Within PBE+D3(BJ), Ge substituting for In in InGa3Se2S2 in P3m1 (1 in 4) (remark: doubtful: the moment doesn't fit the electron count, so bands are partly filled on this k-mesh) is found to have a computed widest gap near the Fermi level of 0.304 eV and a computed gap between filled and empty levels of 0.000 eV.
In experiments on undoped SiO2 (P42/mnm), the optical gap is 8.75 eV (single crystal, 290 K, optical absorption threshold). Within HSE06@PBE, substitutional N on the O site (NO) in rutile-type silica (biaxial ε∥ = +1% on (001), doping level 1/16) is found to have a computed widest gap near the Fermi level of 3.910 eV, a computed gap between filled and empty levels of 2.741 eV, a net spin moment of the cell of 1 μB and a largest spin moment on one atom of 0.287 μB.